[rev-vdW-DF2] SnGe₃Se₄ (Pm, no. 6), sheared by +3.38% between the [010] and [001] axes: direction-averaged hole mass mh (harmonic mean) = 0.397 m_0, E_strained − E_unstrained = 0.879 meV atom⁻¹, σ_shear = 0.349 GPa
[MACE-MPA-0 (machine-learned potential)] Ga3AlAs4 (Cm), +0.5% biaxial strain in the (001) plane: E_strained − E_unstrained = 0.401 meV atom⁻¹, mean in-plane stress (negative in compression) = 0.541 GPa
[DFT (LDA)] HgMgS₂ (P6₃mc, no. 186): conduction-band effective mass = 0.11 m_0
[PET-OMat-S+D3(BJ) (machine-learned potential)] W₂SSe₃ (P2₁/m, no. 11): enthalpy of formation = -0.65 eV/atom
[PET-OMAD-S (machine-learned potential)] rocksalt AgCl: cell volume per atom = 20.2 Å3/atom; vs measured: volume 21.33 Å³/atom (diffraction)
[DFT-PBEsol] SnGeS₃Se (P1, no. 1): conduction-band effective mass = 0.29 m_0
[PBE+D3(BJ)] chalcopyrite CuGaS₂ (I4̄2d, no. 122): cell volume per atom = 18.4 Å3/atom; vs measured: volume 18.75 Å³/atom (diffraction)
[DFT-PBE] Sn3Si5 (P-43m): frequency of the lowest Γ-point optical mode (negative values denote imaginary frequencies) = 69.12 cm^-1